## LaRh$_2$P$_2$ [P4/nmm, No. 129], (102) surface
r2SCAN results
surface energy σ: 1.11 J/m²

## Hg$_2$CdZnS$_4$ [Cm, No. 8]
r2SCAN results
electronic dielectric permittivity ε$_{el}$ (r2SCAN meta-GGA): 7.66

## In8Ga3AlAs12 [I-4], (110) surface
r2SCAN results
surface energy σ: 0.62 J/m²

## OsSi$_2$ (osmium disilicide) [C2/m, No. 12], (100) surface
r2SCAN results
surface energy σ: 1.91 J/m²

## NaY$_2$Al$_3$Hf$_2$O$_{12}$ [I4$_1$/acd, No. 142]
an estimate of Ce³⁺'s light (PBEsol ΔSCF and a learned potential's force constants) results
estimated Stokes shift for trivalent cerium: 0.19 eV
predicted full width at half maximum of each of the two Ce³⁺ emission sub-bands at 300 K: 185 meV

## GdTa3O9 [P21/m]
r2SCAN results
volume: 12.6 Å3/atom

## Pt$_5$GaAs [P4/mmm, No. 123]
r2SCAN results
calculated density: 16.88 g cm⁻³
energy relative to competing phases: 20 meV atom⁻¹
energy of cohesion: 5.26 eV atom⁻¹
density of states at the Fermi level: 0.16 per eV per atom

## WMo$_2$C$_2$O$_2$ [R-3m, No. 166], (0001) surface
r2SCAN results
vacuum work function: 7.19 eV

## Hf$_2$Nb$_3$AlGeSi$_2$ [Pnma, No. 62], (101) surface
r2SCAN results
E$_{ad}$ (intact CH$_4$, r2SCAN): -0.31 eV

## Ca$_3$BeV$_{12}$O$_{32}$ [P1, No. 1]
r²SCAN+U results
calculated density: 3.26 g cm⁻³
energy relative to competing phases: 44 meV atom⁻¹

## SbAsTe$_3$ [C2/m, No. 12]
r²SCAN+rVV10 results
volume: 31.4 Å3/atom

## B$_7$C$_4$N$_7$ [Cc, No. 9]
r2SCAN results
modulus of rigidity (G): 96 GPa
Young's modulus E: 231 GPa

## Ag$_2$CdSnSe$_4$ [Pc, No. 7]
HSE06 results
calculated E$_g$ (direct): 1.00 eV
calculated band gap with SOC: 0.91 eV

## Gd2Cr3O12 [Fddd]
r2SCAN results
calculated density: 4.52 g cm⁻³
energy relative to competing phases: 9 meV atom⁻¹
energy of cohesion: 5.55 eV atom⁻¹

## Mg$_4$SnGe$_{11}$Se$_{24}$ [R3, No. 146]
HSE06 results
calculated band gap with SOC: 0.71 eV

## W2SeS3 [Pnma]
r2SCAN results
volume: 19.8 Å3/atom